DFT-r2SCAN gives Pb3CdS4 (space group Imma) an E_f of -0.66 eV atom⁻¹.
DFT-HSE06 predicts that Ca2LaIn9 (space group I4/mmm) (I4/mmm ordering, 56% unlike pairs) (remark: doubtful: it includes the strain energy of another functional's geometry) has an E_f of -0.42 eV atom⁻¹.
DFT-PBEsol predicts that K2Li4UO6 (space group P-3m1) has an E_f of -2.17 eV atom⁻¹.
DFT-r2SCAN gives LaScPtCoZn4 (space group Amm2) an E_f of -0.41 eV atom⁻¹.
DFT-r2SCAN predicts that RuNi3 (space group Pm-3m) has an E_f of 0.20 eV atom⁻¹.
SevenNet-l3i5 (machine-learned potential) predicts that Zr5Se4 (space group I4/m) has an E_f of -1.18 eV atom⁻¹.
r²SCAN+rVV10 gives Re2Ti2S3Te5 (space group P3m1) an E_f of -0.47 eV atom⁻¹.
DFT-PBEsol gives LiSc2OsO6 (space group P21/c) an E_f of -2.46 eV atom⁻¹.
MACE-MPA-0 (machine-learned potential) predicts that SrCaLa2Ag2Te6 (space group Pm) has an E_f of -1.28 eV atom⁻¹.
DFT (LDA) predicts that LiAgSiSSe2 (space group P21) (remark: doubtful: it includes the strain energy of another functional's geometry) has an E_f of -0.60 eV atom⁻¹.
BLYP gives HfTa3Mo4 (space group P4/mmm) (remark: doubtful: it includes the strain energy of another functional's geometry) an E_f of -0.12 eV atom⁻¹.
DFT-r2SCAN gives Pd2Au3AgIn3 (space group P-62m) an E_f of -0.24 eV atom⁻¹.
rev-vdW-DF2 gives YSc2Pd3 (space group P4/mmm) (remark: doubtful: it includes the strain energy of another functional's geometry) an E_f of -0.90 eV atom⁻¹.
r²SCAN+D3(BJ)-ATM gives Zr5Al4 (space group P63/mcm) an E_f of -0.46 eV atom⁻¹. Experimentally, Zr5Al4 (P63/mcm) has a formation enthalpy of -468 kJ/mol (Knudsen effusion).
DFT-PBEsol gives WMo2SiN2 (space group P4mm) an E_f of -0.26 eV atom⁻¹.
GAM predicts that LuOH (space group R-3m) has an E_f of -1.86 eV atom⁻¹.
SOGGA predicts that MgHg3STe3 (space group Pmm2) (remark: doubtful: it includes the strain energy of another functional's geometry) has an E_f of -0.32 eV atom⁻¹.
r²SCAN+SOC gives MgZn3Te4 (space group P-43m) an E_f of -0.66 eV atom⁻¹.
PET-MAD-S 1.6 (machine-learned potential) gives Sr2HfZrSb4 (space group P2/m) an E_f of -0.97 eV atom⁻¹.
MS2 gives CuInSnSe4 (space group Imma) an E_f of -0.39 eV atom⁻¹.
DFT-PBEsol gives La4GaSnGe4 (space group P4/m) an E_f of -0.81 eV atom⁻¹.
DFT-r2SCAN predicts that HfSn4Se10 (space group P-3m1) (remark: doubtful: it includes the strain energy of another functional's geometry) has an E_f of -0.66 eV atom⁻¹.
DFT-PBEsol gives InGa2BP4 (space group P1) an E_f of -0.13 eV atom⁻¹.
BEEF-vdW gives Ag8In3 (space group C2/m) (remark: doubtful: it includes the strain energy of another functional's geometry) an E_f of 0.00 eV atom⁻¹.
DFT-HSE06 predicts that Sc2MnNi (space group P4/mmm) (remark: doubtful) has an E_f of -0.27 eV atom⁻¹.
SevenNet-0 (machine-learned potential) predicts that Sr4Hf3RuO12 (space group P4/mmm) has an E_f of -2.99 eV atom⁻¹.
DFT-HSE06 gives Sn6Se5Te (space group P-3m1) (remark: doubtful: it includes the strain energy of another functional's geometry) an E_f of -0.37 eV atom⁻¹.
DFT-r2SCAN predicts that KLuTe2 (space group R-3m) has an E_f of -1.59 eV atom⁻¹.
DFT-r2SCAN gives SrZnYTaO6 (space group F-43m) an E_f of -2.92 eV atom⁻¹.
DFT-r2SCAN predicts that CrSb2Se6 (space group R3) (remark: doubtful: it includes the strain energy of another functional's geometry) has an E_f of -0.26 eV atom⁻¹.
DFT-PBEsol predicts that WMoCr2C2 (space group Pm) has an E_f of -0.14 eV atom⁻¹.
SG4 gives Ag2ZnSiS2Te2 (space group Pm) (remark: doubtful: it includes the strain energy of another functional's geometry) an E_f of -0.19 eV atom⁻¹.